| Crystal | Space group | Case | Method | Remark | Result | observed |
|---|---|---|---|---|---|---|
| MgAgZn$_{2}$ | Fm$\bar{3}$m, cubic | 4 GPa | PBE+D3(BJ) | - | DOS near E$_{F}$ (about ±0.2 eV) 0.222 states/eV per atom; average v$_{F}$ 13.21 10⁵ m/s | - |
| ordered Nb$_{0.5}$Ta$_{0.5}$N | P$\bar{6}$m2, hexagonal | (0001) biaxial strain, ε = -0.5% | PBE | - | DOS near E$_{F}$ (about ±0.4 eV) 0.184 states/eV per atom; E(ε) − E(0) 1.273 meV per atom; half-trace of the in-plane stress tensor (compression negative) -3.727 GPa | - |
| Ta4NbC5 | R-3m | -3% uniaxial strain along [0001] | PBE | - | cell parameter a 3.195 Å; unit-cell edge length c 37.63 Å; crystallographic density D$_{x}$ 13.13 g/cm³; mean nearest-neighbour distance 2.227 Å; minimum distance from Ta to its nearest neighbors 2.220 Å; distance from Ta to its farthest first-shell neighbor 2.233 Å | - |
| Sc2CuS3Se | P-6m2 | +0.75% uniaxial strain along [11-20] | PBE+D3(BJ) | - | cell parameter a 3.744 Å; unit-cell edge length c 12.01 Å; crystallographic density D$_{x}$ 3.722 g/cm³; mean nearest-neighbour distance 2.431 Å; minimum distance from S to its nearest neighbors 2.168 Å; distance from S to its farthest first-shell neighbor 2.472 Å | - |
| Zr2TiGeO8 | Cm | -2.4% biaxial strain in the (010) plane | PBEsol | doubtful | conduction-band effective mass 4.30 m₀ | - |
| LaYO$_{3}$ (lanthanum yttriate) | P$\bar{3}$m1, trigonal | with the lattice vectors of LaScO$_{3}$ | AM05 | - | calculated E$_{gap}$ 3.88 eV | - |
| BiNbS$_{2}$Se$_{2}$ | - | 2D sheet, in-plane ε$_{xx}$ = ε$_{yy}$ = +4.5% | PBEsol | doubtful | ionisation energy 5.82 eV | - |
| ZnCdTa2O7 | Imma | - | MACE-MPA-0 (machine-learned potential) | - | G$_{Hill}$ 82.58 GPa; Hill-averaged Young's modulus 209.9 GPa; Poisson's ratio ν$_{H}$ in the Hill approximation 0.271; isotropic aggregate V$_{P}$ 5.871 km/s; isotropic aggregate V$_{S}$ 3.291 km/s; Θ$_{D}$ (elastic) 464.9 K | - |
| HfWO$_{4}$ | Pmn2$_{1}$, orthorhombic | - | PBEsol | - | calculated E$_{gap}$ 0.00 eV | - |
| AgCuTcCl6 | R3 | - | PET-OMat-S (machine-learned potential) | doubtful: it includes the strain energy of another functional's geometry | formation energy -0.77 eV per atom | - |
| K$_{2}$AuTlI$_{6}$ | P4/mmm, tetragonal | - | PBE | - | mean atomic volume 44.2 Å3/atom | - |
| wurtzite cadmium(II) selenide | P6$_{3}$mc, hexagonal | - | WC | - | conduction-band effective mass 0.05 m₀ | electron mass = 0.13 m_e (at Γ) |
| Li$_{2}$HfMoO$_{6}$ | C2, monoclinic | (010) plane strained biaxially by -2.4%, remaining dimensions unchanged | PBE | - | mean nearest-neighbour distance 1.938 Å; minimum distance from Hf to its nearest neighbors 2.020 Å; distance from Hf to its farthest first-shell neighbor 2.118 Å | - |
| Sr$_{2}$NiIn$_{2}$O$_{6}$ | Cmce, orthorhombic | - | PBE+U | - | calculated E$_{g}$ sampled on the k-grid (possibly larger than the full-zone gap, set to 0 when less than 0.1 eV) 0.00 eV | - |
| IrPt$_{2}$TiSi$_{4}$ | Pm, monoclinic | with the lattice vectors of IrPt$_{2}$NiSi$_{4}$ | PBE | doubtful | DOS near E$_{F}$ (about ±0.2 eV) 0.330 states/eV per atom | - |
| Y$_{2}$Sc$_{4}$GaN$_{7}$ | R3m, rhombohedral | - | PBE | - | mean atomic volume 12.2 Å3/atom | - |
| NaGdGa$_{6}$ | P4/mmm, tetragonal | (110) biaxial strain, ε = -1.5% | CHGNet 0.3.0 (machine-learned potential) | - | E(ε) − E(0) 0.794 meV per atom; half-trace of the in-plane stress tensor (compression negative) -0.462 GPa | - |
| vacancy-ordered double perovskite cesium tin(IV) bromide | - | - | PBE | - | G$_{Hill}$ 5.08 GPa; Hill-averaged Young's modulus 13.00 GPa; C11 14.61 GPa; C12 7.41 GPa; C44 6.40 GPa | - |
| TiFeO3 | R3c | - | LDA | not the ground state | net magnetization 0.80 μ_B/atom | - |
| Ni$_{3}$Fe | Pmmn, orthorhombic | - | PBEsol | - | net magnetization 1.13 μ_B/atom | Ni3Fe (Pm-3m): saturation moment per atom = 1.183 μB (magnetic induction) |
| ZrTaCN | R3m, rhombohedral | - | WC | doubtful: it includes the strain energy of another functional's geometry | formation energy -1.22 eV per atom | - |
| GdGa$_{2}$AlO$_{6}$ | R3, rhombohedral | - | MACE-MPA-0 (machine-learned potential) | - | min. optical phonon freq. at Γ (imag. as negative) 125.6 cm^-1 | - |
| trigonal CdI4Pb | #156 | +3.6% biaxial strain in the (0001) plane, other dimensions held | PET-OMAD-S+D3(BJ) (machine-learned potential) | - | E(ε) − E(0) 12.39 meV per atom; half-trace of the in-plane stress tensor (compression negative) 1.463 GPa | - |
| Cs$_{2}$HgBr$_{4}$ (cesium tetrabromomercurate(II)) | P2$_{1}$, monoclinic | - | LDA | - | conduction-band effective mass 0.38 m₀ | - |
| Bi2SSeTe | - | 2D form, +1.5% biaxial strain in its plane | HSE03 | - | calculated E$_{gap}$ 1.58 eV | - |
| ordered W$_{0.5}$Mo$_{0.5}$N | Pmc2$_{1}$, orthorhombic | (010) biaxial strain, ε = -0.8% | PBEsol | - | DOS near E$_{F}$ (about ±0.2 eV) 0.409 states/eV per atom; E(ε) − E(0) 3.086 meV per atom; half-trace of the in-plane stress tensor (compression negative) -6.041 GPa | - |
| Na2LaYO4 | C2/m | -2% uniaxial strain along [100] | SevenNet-l3i5 (machine-learned potential) | - | mean atomic volume 15.2 Å3/atom | - |
| TaP (tantalum monophosphide) | I4$_{1}$md, tetragonal | - | PBEsol | - | min. optical phonon freq. at Γ (imag. as negative) 141.6 cm^-1 | - |
| SrAuMnAs$_{2}$ | I$\bar{4}$m2, tetragonal | - | WC | - | DOS near E$_{F}$ (about ±0.2 eV) 0.261 states/eV per atom; spin polarisation near the Fermi level 54.31 %; highest spin moment of any atom 3.647 μ_B | - |
| CsLiTeO$_{4}$ | I$\bar{4}$, tetragonal | - | PBE | - | crystallographic density D$_{x}$ 3.682 g/cm³; mean nearest-neighbour distance 2.047 Å; cell parameter a 6.033 Å; unit-cell edge length c 8.212 Å; average of the 4 shortest interatomic distances from the Te site 1.845 Å | - |
| face-centered cubic palladium | - | - | LDA | - | bulk modulus 227 GPa | bulk modulus = 193.1 GPa (fcc, 298 K, derived from single-crystal elastic constants) |
| BAlNSb | Pmm2, orthorhombic | - | PET-MAD-S 1.6 (machine-learned potential) | - | formation energy 0.00 eV per atom | - |